Simulation summary

As5 Ga5 In1 Sb1 (P3m1)
functional: DFT (LDA)
volume: 24.0 Å^3/atom

KTlGe2Br6 (R3)
functional: MACE-MPA-0 (machine-learned potential)
C44: 5.43 GPa
VRH Poisson's ratio: 0.289
aggregate compressional wave velocity VP: 1.705 km s⁻¹
polycrystalline shear wave velocity: 0.928 km s⁻¹
ΘD (elastic): 91.11 K

Ge1 S1 Sc2 Te3 (R3m)
functional: rVV10
DOS within ~0.2 eV of EF: 0.272 states/eV per atom

Co1 Mo1 Ru4 (R3)
functional: DFT-PBEsol
theoretical bandgap: 0.00 eV

Mg2IrCu3 (R-3m)
functional: DFT (LDA)
DOS within ~0.4 eV of EF: 0.417 states/eV per atom

Sc2Zr3Zn2 (R3m)
functional: PET-MAD-S 1.6 (machine-learned potential)
remark: without LO-TO splitting
highest phonon wavenumber at q = 0 (without LO–TO splitting): 222 cm^-1

C40 VSi2 (P6222)
functional: DFT-PBEsol
volume: 12.4 Å^3/atom
experiment: volume 12.82 Å³/atom (diffraction)

Au1 La1 Si1 (P6_3/mmc)
functional: DFT-PBEsol
bulk modulus B0: 97 GPa

Ca2 La1 Ru1 Sr1 (P4/mmm)
functional: MS-B86bl
enthalpy of formation: 0.03 eV per atom

Fe1 Os1 Ta1 Zn1 (Imm2)
functional: DFT-PBEsol
volume: 13.7 Å^3/atom

Mo1 Nb1 (Imma)
functional: AM05
theoretical bandgap: 0.00 eV

As1 Cl1 Mg4 Se2 (I4/mmm)
functional: PET-OMAD-S (machine-learned potential)
Voigt–Reuss–Hill shear modulus: 33.85 GPa
Hill-averaged Young's modulus: 83.83 GPa
C11: 117.1 GPa
C12: 39.66 GPa
C13: 30.88 GPa
C33: 65.46 GPa

La3 Ru1 Zn2 (P4/mmm)
functional: DFT-HSE06
theoretical bandgap: 0.00 eV

Ag1 Ca2 In1 (P4/mmm)
functional: MS0
DOS within ~0.2 eV of EF: 0.621 states/eV per atom

Mg2 Pb3 S3 Se2 (R-3m)
functional: PET-MAD-S 1.6 (machine-learned potential)
bulk modulus B0: 58 GPa

rock salt scandium nitride (Fm-3m), +4.5% uniaxial deformation along [111]
functional: DFT-HSE06
theoretical minimum direct energy gap: 1.867 eV
strain energy: 30.93 meV atom⁻¹
uniaxial stress σ (positive in tension): 19.56 GPa
experiment: unstrained ScN (rock-salt, Fm-3m): smallest direct gap 2.1 eV

tantalum diboride (P6_3/mmc)
functional: DFT (LDA)
DOS within ~0.4 eV of EF: 0.105 states/eV per atom

S3 Se3 Si1 Sn2 (P3m1)
functional: HSE06+D3(BJ)
enthalpy of formation: -0.49 eV per atom

dizirconium silicide (I4/mcm), +0.8% equibiaxial strain in (001)
functional: mBEEF
DOS within ~0.2 eV of EF: 0.450 states/eV per atom
strain energy: 1.923 meV atom⁻¹
average in-plane stress (σxx + σyy)/2 (tensile > 0): 2.140 GPa

cesium silver bismuth chloride double perovskite (Fm-3m)
functional: DFT-PBEsol
CBM effective mass: 0.37 m0

C1 Cu1 La2 Ni1 (P4/mmm)
functional: DFT-HSE06
frequency of the lowest Γ-point optical mode (negative values denote imaginary frequencies): 41.81 cm^-1

Br3 Cl1 F4 Rb2 Sc2 (I4mm), -3% equibiaxial strain in (001)
functional: DFT-HSE06
theoretical bandgap: 5.13 eV

cubic potassium tantalate, +2.4% uniaxial deformation along [001]
functional: DFT-r2SCAN
volume: 12.9 Å^3/atom
experiment: unstrained KTaO3 (Pm-3m): volume 12.69 Å³/atom (298 K, diffraction)

Br2 Pt1 S1 (P2_1/m), +1% equibiaxial strain in (100)
functional: HISS
theoretical bandgap: 2.48 eV